Computed values

We ran GW (G0W0 from PBE) on barium fluoride (BaF2) (space group Fm-3m, No. 225) (lattice parameters set to SrF2 values) and found that its calculated E_g^dir is 10.56 eV. As measured, unstrained BaF2 (fluorite, Fm-3m) has a smallest direct gap of 11.0 eV (single crystal, Γ15-Γ1 interband transition, above exciton peak, reflection spectra). We ran DFT (r2SCAN) on Al2PSb (space group P3m1, No. 156) and found that its volume per atom is 24.7 Å^3/atom. When NaBiTe2 (space group R3m, No. 160) is calculated with DFT (PBEsol), the directionally averaged hole effective mass (harmonic mean) is 0.291 m_e. We ran SevenNet-0 (machine-learned potential) on InGaS3 (space group R3c, No. 161) (shear strain of +3% between the [11-20] and [1-100] directions) and found that its strain energy is -0.618 meV/atom and its τ_shear is -0.087 GPa. We ran rigid-ion Morse (force field) on barium stannate (BaSnO3) (space group P63/mmc, No. 194) and found that its volume per atom is 14.7 Å^3/atom. As measured, BaSnO3 (Pm-3m) has a volume of 13.87 Å³/atom (diffraction). When ErCuSn (space group F-43m, No. 216) is calculated with SevenNet-0 (machine-learned potential), the volume per atom is 22.3 Å^3/atom. We ran DFT (PBEsol) on MnNiB2P2 (space group Pm, No. 6) (+2.4% biaxial strain parallel to (010), zero out-of-plane strain) and found that its density of electronic states g(E) within roughly 0.2 eV on either side of the Fermi level is 0.371 states/eV per atom, its spin polarization near E_F is -10.96 %, its maximum site-projected spin moment is 1.681 μB, its strain energy is 15.96 meV/atom and its half-trace of the in-plane stress tensor (compression negative) is 9.578 GPa. We ran r2SCAN+rVV10 on HfRuMoN3 (space group I4mm, No. 107) and found that its density of electronic states g(E) within roughly 0.2 eV on either side of the Fermi level is 0.693 states/eV per atom. When Hf3Si4N7 (space group Immm, No. 71) is calculated with DFT (PBE), the volume per atom is 9.9 Å^3/atom. When AlAg (space group P4/mmm) is calculated with PET-OMAD-S (machine-learned potential), the Hill-averaged shear modulus G_H is 32.30 GPa, the Hill-averaged Young's modulus is 87.28 GPa, the elastic modulus C11 is 147.1 GPa, the elastic modulus C12 is 64.76 GPa, the elastic modulus C13 is 79.81 GPa and the elastic modulus C33 is 136.8 GPa. When Co4GeSi3 (space group R3, No. 146) ((0001)-plane biaxial strain: -1.5%) is calculated with SevenNet-0 (machine-learned potential), the strain energy is 5.064 meV/atom and the half-trace of the in-plane stress tensor (compression negative) is -4.854 GPa. We ran PET-MAD-S 1.6 (machine-learned potential) on cesium hexaiodostannate (Cs2SnI6) (space group Fm-3m, No. 225) ((001)-plane biaxial strain: +0.75%) and found that its strain energy is 0.068 meV/atom and its half-trace of the in-plane stress tensor (compression negative) is 0.064 GPa.